First-principles data

PBEsol run on Be (P6_3/mmc), under 6 GPa pressure finished: lattice parameter a = 2.220 Å, lattice parameter c = 3.518 Å, density = 1.993 g/cm3, ⟨d_NN⟩ = 2.177 Å, shortest bond length from Be to its first coordination sphere = 2.177 Å, maximum distance from Be to its first-shell neighbors = 2.220 Å; vs lab value: Be (hcp, P63/mmc) at ambient pressure: a = 2.28 Å; Be (α, hexagonal, P63/mmc) at ambient pressure: density 1.848 g/cm³ (293 K)
r2SCAN run on cubic Rb2Se, under 1 GPa pressure finished: CBM effective mass = 0.33 m_e
MS2 run on CdMgSSe (R3m) finished: heat of formation = -1.03 eV atom⁻¹
MEAM (force field) run on MoSi2-type Ti2Pd (remark: doubtful: it relaxed to a cell whose proportions differ from the given one's by over 8%; without LO-TO splitting) finished: top zone-centre optical mode = 264 cm-1
r2SCAN run on infinite-layer CaCuO2 finished: lowest optical-branch frequency at the BZ center (negative for an imaginary mode) = 143.5 cm-1
r2SCAN run on PbZnS2 (P-4m2) finished: orientationally averaged effective hole mass (harmonic average) = 0.609 m_e
PBE run on rock-salt LiCl (Fm-3m), at 5 GPa finished: ν (Hill average) = 0.252, isotropic aggregate V_P = 6.331 km/s, shear sound speed (polycrystalline) = 3.645 km/s, θ_D from elastic constants = 487.3 K; vs lab value: LiCl (Fm-3m) at ambient pressure: Debye temperature 422 K; LiCl (NaCl structure, Fm-3m) at ambient pressure: transverse speed of sound 3.058 km/s (polycrystal, derived from elastic constants and density, VRH average); LiCl (rock salt, Fm-3m) at ambient pressure: Poisson's ratio 0.248 (295 K, Hill average of single-crystal constants, ultrasonic pulse), longitudinal speed of sound 5.17 km/s (300 K, Hill average of measured single-crystal constants, ultrasonic pulse)
LDA run on VNb2C (P6_3/mmc) (remark: not the ground state; doubtful) finished: atomic volume = 13.6 Å^3/atom
PBEsol run on InGa2P3 (I-4m2) finished: calculated E_g = 1.15 eV
PBEsol run on Al4SbAs3 (I-42m) finished: shear sound speed (polycrystalline) = 3.057 km/s, θ_D from elastic constants = 349.2 K
MACE-MPA-0 (machine-learned potential) run on Li2CaPbO4 (I-42m) finished: lowest optical-branch frequency at the BZ center (negative for an imaginary mode) = 150.2 cm-1
RPBE run on zinc-blende CdSe (F-43m) finished: CBM effective mass = 0.06 m_e; vs lab value: CdSe (F-43m): electron mass 0.119 m_e (film, doped, 10.5 nm, 4.2 K, cyclotron resonance)